* MgRh4In3 (Cmmm), on the lattice of MgRh4Al3: vdW-DF2 DOS within ~0.2 eV of EF 0.156 states/eV per atom
* Sc6AsN5 (P31m), +0.5% biaxial strain in the (0001) plane: DD-r2SCANH computed band gap 3.00 eV
* hcp Ru (P63/mmc): MACE-MPA-0 (machine-learned potential) θD^el 580.2 K; vs experiment: Debye temperature = 580 K (A3)
* AlIn2GaP3Sb (Pm), +0.8% biaxial strain in the (001) plane: DFT (r2SCAN) mean atomic volume 25.4 Å³ per atom
* In3NAsSb (Cm), Cm order with 33% unlike pairs: DFT-PBEsol lattice parameter a 7.054 Å, b 4.100 Å, unit-cell parameter c 10.53 Å, crystal density 6.053 g/cm^3, mean nearest-neighbour distance 2.435 Å
* anatase TiO2 (I4_1/amd): DFT (r2SCAN) mean atomic volume 11.5 Å³ per atom; vs experiment: volume = 12.01 Å³/atom (diffraction)
* In2GaS (Cmcm): DFT-PBEsol mean atomic volume 21.9 Å³ per atom
* Na2ZrF6 (P-31m): DFT-PBEsol (remark: doubtful) harmonic mean of the directional hole effective masses 8.413 m0
* PtSbS (P2_13): WC DOS within ~0.4 eV of EF 0.425 states/eV per atom
* NbMnC (P-62m): TM computed band gap 0.00 eV
* Sn2Se3Te (P3m1): rev-vdW-DF2 formation energy per atom -0.14 eV atom⁻¹
* Ir8Ni (I4/mmm), +1.5% uniaxial strain along [100], other dimensions held: r2SCAN+rVV10 DOS within ~0.2 eV of EF 1.068 states/eV per atom
* In3Al2P2Sb3 (R3m): PET-OMat-S (machine-learned potential) formation energy per atom -0.16 eV atom⁻¹
* GeClF3 (Cmc2_1), at 3 GPa: rVV10 computed direct band gap 3.624 eV
* Hf3Ge2 (P4/mbm), -2.4% biaxial strain in the (001) plane: hybrid DFT (HSE06) computed band gap 0.00 eV; vs experiment: unstrained Hf3Ge2 (P4/mbm): band gap = 0 eV (metallic, no gap)
* HgTaNi2 (P4/mmm): mBEEF DOS within ~0.2 eV of EF 0.403 states/eV per atom, mean Fermi speed 4.445 10⁵ m/s
* BaMoSe3 (P6_3/mmc), at 4 GPa: r2SCAN+SOC DOS within ~0.2 eV of EF 0.393 states/eV per atom, largest atomic spin magnetic moment 1.323 μB, maximum absolute local orbital moment 0.037 μB
* NpIr2Ge2 (I4/mmm): hybrid DFT (HSE06) total magnetic moment per atom 0.83 μ_B/atom
* MgZn3STe3 (Amm2), +1% uniaxial strain along [100]: GW (G0W0 from PBE) computed direct band gap 1.367 eV
* MnRh2Cd4 (P4/mmm): vdW-DF2 DOS within ~0.4 eV of EF 0.556 states/eV per atom, largest atomic spin magnetic moment 3.913 μB
* Sc2InB2N5 (P-1): hybrid DFT (HSE06) computed direct band gap 2.490 eV
* Ca2SOCl2 (C2): HSE06+BSE binding energy of the first direct exciton 1.701 eV, EX (lowest bright state) 3.515 eV, BSE refractive index at 589 nm 1.927
* fct CoPt, +2.25% shear strain between [100] and [001]: DFT (r2SCAN) DOS within ~0.2 eV of EF 0.757 states/eV per atom, mean Fermi speed 4.503 10⁵ m/s, spin polarisation near the Fermi level -60.72 %, largest atomic spin magnetic moment 2.169 μB, total energy per atom referenced to zero strain 2.733 meV/atom, shearing stress 2.833 GPa; vs experiment: CoPt (P4/mmm): ordered moment = 1.7 μB (for Co, on a powder)
* C2Cl6Br5SeTa (Cmc2_1): rVV10 (remark: doubtful) me* 1.84 m0
* Hf3MnPd12 (P4/mmm): DFT (r2SCAN) DOS within ~0.4 eV of EF 0.319 states/eV per atom, spin polarisation near the Fermi level 4.71 %, largest atomic spin magnetic moment 4.365 μB
* SnBiSe3 (R-3): HSE06+D3 computed direct band gap 0.642 eV
* K2TaAlO6 (Fm-3m), -4.5% uniaxial strain along [001]: hybrid DFT (HSE06) computed band gap 0.00 eV
* CrAu3 (Pm-3m), +2% biaxial strain in the (001) plane, other dimensions held: DFT (LDA) orbital contribution to the magnetic moment of the most magnetic element -0.020 μB, total energy per atom referenced to zero strain 13.70 meV/atom, mean in-plane stress σ∥ (positive = tensile) 6.479 GPa
* MoRh3Al2 (P4/mmm): DFT-PBEsol (remark: doubtful: the average over energy may be far from the value at the Fermi level itself, and can even change the other way) DOS within ~0.2 eV of EF 0.385 states/eV per atom
* UWN4 (P4/mmm): DFT (r2SCAN) frequency of the lowest Γ-point optical mode (negative values denote imaginary frequencies) -449.8 cm-1
* Sn4S6SeTe (R3m): hybrid DFT (HSE06) lattice parameter a 7.644 Å, unit-cell parameter c 17.97 Å, crystal density 4.787 g/cm^3, mean nearest-neighbour distance 2.610 Å, shortest Sn–X distance (X in the first shell) 2.573 Å, distance from Sn to its farthest first-shell neighbor 2.865 Å
* MgHgSe2 (C2/c): SCAN+rVV10 formation energy per atom -0.77 eV atom⁻¹